When half-Heusler AuMnSn is calculated with PBEsol, the average DOS within approximately ±0.4 eV of the Fermi level is 0.285 states/eV per atom, the near-EF spin polarization is 40.58 % and the max. atomic spin moment ms is 3.823 μB. As measured, AuMnSn (F-43m) has an ordered moment of 3.8 μB (for Mn).